Computed values

According to DFT-PBEsol, HfNbTiN3 [P312] has a bulk modulus of 285 GPa.

According to PET-OMat-S+D3(BJ) (machine-learned potential), CsBaP [P4/nmm] has a bulk modulus of 19 GPa.

According to DFT-r2SCAN, TiSe [P4/mmm] has a bulk modulus of 124 GPa.

According to MACE-MPA-0 (machine-learned potential), Sr2Mo4SiGe3C2 [I4mm] has a bulk modulus of 128 GPa.

At the PET-MAD-S 1.6 (machine-learned potential) level, Pb4SSe3 [Pmmm] shows a bulk modulus of 49 GPa.

At the DFT-PBEsol level, K2PdF3Cl [Amm2] shows a bulk modulus of 21 GPa.

At the MACE-MPA-0 (machine-learned potential) level, Ti5Ru3 [P4/mmm] shows a bulk modulus of 189 GPa.

According to PET-OMAD-S (machine-learned potential), wurtzite beryllium telluride [P6_3mc] has a bulk modulus of 59 GPa. Experimentally, BeTe (zinc blende (B3), F-43m) has a bulk modulus of 66.8 GPa (powder, 300 K).

At the DFT-r2SCAN level, Ga3NP2 [Imm2] shows a bulk modulus of 109 GPa.

At the GAM level, Ca4BiTe2Br [I4/mmm] shows a bulk modulus of 28 GPa.

At the DFT-PBEsol level, Y2Co2In [Immm] shows a bulk modulus of 98 GPa.

At the DFT-PBEsol level, Ga2AlAsSe3 [Cm] shows a bulk modulus of 41 GPa.